Sr4ZnCdSi4O2S12 (P-4) was studied in PBEsol (remark: without LO-TO splitting), where its ω_max(Γ) equals 863 1/cm.
Within PET-OMat-S (machine-learned potential), W2TaC (Cmmm) (remark: without LO-TO splitting) is found to have an ω_max(Γ) of 771 1/cm.
Mn2B (I4/mcm) (-1.5% axial strain in the [100] direction) was studied in PET-OMAD-S (machine-learned potential), where its cell volume per atom equals 8.4 Å³ per atom. As measured, unstrained Mn2B (I4/mcm) has a volume of 9.29 Å³/atom (diffraction).
BiAgS (P1) (at 2 GPa) was studied in vdW-DF-cx, where its calculated electronic band gap equals 0.00 eV.
Pd3Co5 (R3m) was studied in PBEsol, where its magnetic moment equals 1.22 μB per atom.
Within r2SCAN+D3(BJ), ordered In0.25Ga0.75TlSe2 (P3m1) (biaxially strained by -0.5% in the (0001) plane) is found to have an E(ε) − E(0) of 0.368 meV/atom and a half-trace of the in-plane stress tensor (compression negative) of -0.415 GPa.
Within r2SCAN, Ba4Sr3MgGe4 (Pm) (+2.25% biaxial strain in the (001) plane) is found to have a cell volume per atom of 35.2 Å³ per atom.
Within HSE06, Ni3CoMgO8 (R-3m) (ε_biax = +3% in the (11-20) plane, all other strains zero) (remark: doubtful: the cells may differ in a second way, such as a distortion that only some of them made, so their differences needn't come from the stated change) is found to have a N(E) within ~0.4 eV of EF of 0.366 states/eV per atom and an E(ε) − E(0) of 13.30 meV/atom.
Within HSE06, wurtzite-stannite CdCu2GeS4 (biaxially strained by -1% in the (010) plane) is found to have a cell length a of 7.659 Å, a cell length b of 6.645 Å, a lattice constant c of 6.253 Å, a mass per unit volume of 4.596 g/cm³, a mean NN distance of 2.283 Å and a shortest S–neighbor distance in the first coordination shell of 2.223 Å. In the lab, CdCu2GeS4 (orthorhombic wurtzite-like, Pmn21) shows a = 7.702, b = 6.549, c = 6.293 Å (diffraction, on the paper's own axes). In the lab, unstrained CdCu2GeS4 (orthorhombic, Pmn21) shows a density of 4.6 g/cm³ (from X-ray cell).
Na2HI (P4/mmm) was studied in PBEsol, where its hole effective mass (harmonic mean over directions) equals 1.180 m0, its shear modulus (VRH average) equals 10.31 GPa, its Hill-averaged Young's modulus equals 25.82 GPa, its elastic stiffness coefficient c11 equals 32.72 GPa and its elastic stiffness coefficient c12 equals 13.29 GPa.
Ru2CoNiSi4 (Cmmm) was studied in PBEsol, where its cell volume per atom equals 11.7 Å³ per atom.
CoPd2ZrSi4 (Pm) was studied in PBEsol, where its cell volume per atom equals 14.5 Å³ per atom.